{"compound": "Ga2AlPAs2", "space_group": "P3m1", "system": "+1.5% biaxial strain in the (11-20) plane", "method": "DFT (r2SCAN)", "electron band mass [mₑ]": 0.09}
{"compound": "Cs2VPbI6", "space_group": "Fm-3m", "method": "DFT-PBE", "magnetic moment per atom [Bohr magnetons per atom]": 0.30}
{"compound": "GeBi2SeTe3", "system": "nanosheet", "method": "hybrid DFT (HSE06)", "theoretical bandgap energy [eV]": 0.37}
{"compound": "Al2PAs", "space_group": "#160", "system": "-1% (0001) biaxial strain", "method": "GFN1-xTB (tight binding)", "atomic volume [Å³/atom]": 21.1}
{"compound": "W2C", "space_group": "Pnnm", "method": "LDA (VWN)", "remark": "doubtful: it includes the strain energy of another functional's geometry", "energy relative to the P-31m phase [meV/atom]": -11.50}
{"compound": "SnPtS4", "space_group": "#10", "method": "DFT-PBE", "electron band mass [mₑ]": 0.58}
{"compound": "BaSrTi2O6", "space_group": "#123", "method": "DFT-PBE", "theoretical bandgap energy [eV]": 1.83, "experiment": "BaSrTi2O6 (alloy, Pm-3m): band gap = 3.46 eV (film, optical absorption edge)"}
{"compound": "CdZnCl4", "system": "nanosheet, +2.4% equibiaxial in-plane strain", "method": "HSE06@PBE", "ionization energy [eV]": 8.94}
{"compound": "MgCaO2", "space_group": "R-3m", "system": "+2% biaxial strain in the (11-20) plane", "method": "HSE06@PBE", "theoretical minimum direct band gap [eV]": 5.949}
{"compound": "4H-SiC", "system": "initial space group P63mc, form 1", "method": "DFT (r2SCAN)", "theoretical bandgap energy [eV]": 2.60, "experiment": "band gap = 3.26 eV (4H, 300 K)"}
{"compound": "HoB2", "space_group": "P6/mmm", "system": "+2% biaxial strain in the (0001) plane", "method": "DFT-PBE", "remark": "doubtful", "DOS near EF (about ±0.2 eV) [states/eV per atom]": 0.650, "near-EF spin polarization [%]": -48.63}
{"compound": "AuNi2", "space_group": "#71", "method": "EAM (force field)", "isotropic shear modulus μ (Hill approximation) [GPa]": 33.70, "E_VRH [GPa]": 93.00, "Poisson's ratio from the Hill-averaged bulk and shear moduli": 0.380, "polycrystalline P-wave velocity [km/s]": 3.603, "aggregate shear-wave velocity VS [km/s]": 1.586, "elastic Debye temperature θD [K]": 226.8}
{"compound": "HfZrS4", "space_group": "Pc", "method": "SCAN", "electron band mass [mₑ]": 0.67}
{"compound": "TiNI", "system": "nanosheet", "method": "MS2", "ionization energy [eV]": 5.40}
{"compound": "Ge2Bi2STe4", "space_group": "#8", "method": "DFT-PBE", "average distance from the Bi site to its 6 nearest neighbors [Å]": 3.113}
{"compound": "WS2", "space_group": "#194", "system": "+1.6% (0001) biaxial strain", "method": "PET-OMAD-S+D3(BJ) (machine-learned potential)", "atomic volume [Å³/atom]": 17.0, "experiment": "unstrained WS2 (P63/mmc): volume = 17.68 Å³/atom (diffraction)"}
{"compound": "TaReMo2P4", "space_group": "#25", "system": "+2% biaxial strain in (001), no Poisson relaxation", "method": "DFT-PBEsol", "DOS near EF (about ±0.2 eV) [states/eV per atom]": 0.427}
{"compound": "SrZrO3", "space_group": "#63", "system": "-0.75% (001) biaxial strain", "method": "DFT-PBEsol", "lattice parameter a [Å]": 8.079, "cell parameter along the b axis [Å]": 8.176, "unit cell dimension c [Å]": 8.255, "mass per unit volume [g/cm3]": 5.526, "mean NN distance [Å]": 2.178, "minimum first-shell coordination distance d_min of Sr [Å]": 2.474, "experiment": "unstrained SrZrO3 (Pnma): density = 5.45 g/cm³"}
{"compound": "cubic CdTe", "system": "+3% shear deformation between [110] and [001]", "method": "PBE+D3(BJ)", "strain energy [meV/atom]": 1.802, "shear stress component [GPa]": 0.562}
{"compound": "TaW2MoP4", "space_group": "#38", "method": "DFT (r2SCAN)", "DOS near EF (about ±0.2 eV) [states/eV per atom]": 0.363}
{"compound": "α-GeTe", "method": "DFT-PBE", "remark": "without LO-TO splitting", "ω_max(Γ) [cm-1]": 138, "experiment": "highest zone-centre phonon = 122 cm⁻¹ (rhombohedral, A1 mode, Raman)"}
{"compound": "bulk Janus 3R-MoSSe", "method": "optB88-vdW", "theoretical bandgap energy [eV]": 0.84, "experiment": "MoSSe (P3m1): optical gap = 1.68 eV (film, 1 layer, photoluminescence)"}
{"compound": "WFeCo2P2", "space_group": "#26", "system": "-3% (001) biaxial strain", "method": "DFT-PBE", "remark": "doubtful", "strain energy [meV/atom]": 25.67}
{"compound": "Cu2SnS3", "space_group": "Cc", "system": "-1.2% biaxial strain in the (001) plane", "method": "WC", "theoretical bandgap energy [eV]": 0.00}
{"compound": "SnWO5", "space_group": "#38", "system": "-1% (010) biaxial strain", "method": "DFT-PBEsol", "strain energy [meV/atom]": 3.698, "direction-averaged in-plane stress σip (positive for tension) [GPa]": -4.315}
{"compound": "Sr2NbWO6", "space_group": "#83", "system": "under 12 GPa pressure", "method": "r2SCAN+rVV10", "DOS near EF (about ±0.2 eV) [states/eV per atom]": 0.230}
{"compound": "Al4TeSeS2", "system": "sheet", "method": "r2SCAN+D3(BJ)", "remark": "doubtful", "ionization energy [eV]": 5.60}
{"compound": "AgGaSTe", "space_group": "R3m", "method": "PET-MAD-S 1.6+D3(BJ) (machine-learned potential)", "remark": "without LO-TO splitting", "ω_max(Γ) [cm-1]": 389}
{"compound": "InGaN2", "space_group": "#156", "method": "DFT (r2SCAN)", "theoretical bandgap energy [eV]": 0.69, "experiment": "In0.5Ga0.5N (alloy, wurtzite, P63mc): band gap = 1.75 eV (film, 295 K, optical absorption)"}
{"compound": "Fe3Co3Ga2", "space_group": "R-3m", "method": "SevenNet-l3i5 (machine-learned potential)", "remark": "not the ground state", "heat of formation [eV/atom]": -0.16}
{"compound": "LaAgOS", "space_group": "#156", "system": "-1.6% (0001) biaxial strain", "method": "DFT-PBE", "lattice parameter a [Å]": 4.129, "unit cell dimension c [Å]": 5.894, "mass per unit volume [g/cm3]": 5.626, "mean NN distance [Å]": 2.384, "minimum first-shell coordination distance d_min of O [Å]": 2.384, "distance from O to its farthest first-shell neighbor [Å]": 2.384, "experiment": "unstrained LaAgOS (P4/nmm): density = 6.3 g/cm³ (directly measured, not from X-ray cell, measured density)"}
{"compound": "In2O3", "space_group": "#164", "method": "DFT-PBE", "atomic volume [Å³/atom]": 13.0, "experiment": "In2O3 (R-3c): volume = 12.61 Å³/atom (diffraction)"}